Computed values

formula & space group & case & observed & method & remark & volume [Å³ per atom] \\
\hline
Mn4WTi5 & #123 & at 8 GPa & - & HSE06 & - & 13.0 \\
tetragonal SrHfO3 & I4/mcm & - & - & SCAN+rVV10 & - & 13.4 \\
tantala & #139 & - & Ta2O5 (Pmmm): volume = 12.73 Å³/atom (diffraction) & PET-OMat-S (machine-learned potential) & - & 14.6 \\
La6BiSbS6 & Cm & - & - & r2SCAN & - & 33.9 \\
AlCoGe & #129 & - & - & r2SCAN & - & 14.6 \\
VNbHf2N4 & #2 & P-1 order with 80% unlike pairs & - & PET-MAD-S 1.6 (machine-learned potential) & - & 10.8 \\
AgHf2N3 & P-3m1 & - & - & LDA & - & 12.1 \\
ScPt6Bi & P4/mmm & - & - & SevenNet-l3i5 (machine-learned potential) & - & 17.2 \\
lead manganese tungstate & #14 & - & - & PBEsol & not the ground state & 12.9 \\
Ni6Pt6CoMn & #8 & - & - & MACE-MPA-0 (machine-learned potential) & - & 13.5 \\
AlSr3 & #123 & - & - & r2SCAN & - & 43.1 \\
SnSiN2 & Ima2 & - & - & PBEsol & - & 12.5 \\
C12H4F4Cl2O2 & #2 & - & - & r²SCAN+D3(BJ) & - & 12.4 \\
SnIn2Ni4Sb & #6 & - & - & MACE-MPA-0 (machine-learned potential) & - & 16.5 \\
Ga6Ni2Co3Rh & #139 & - & - & r2SCAN & - & 12.2 \\
C8H6N2O2S4 & #2 & - & volume = 12.81 Å³/atom (298 K, diffraction) & r²SCAN+D3(BJ) & - & 12.2 \\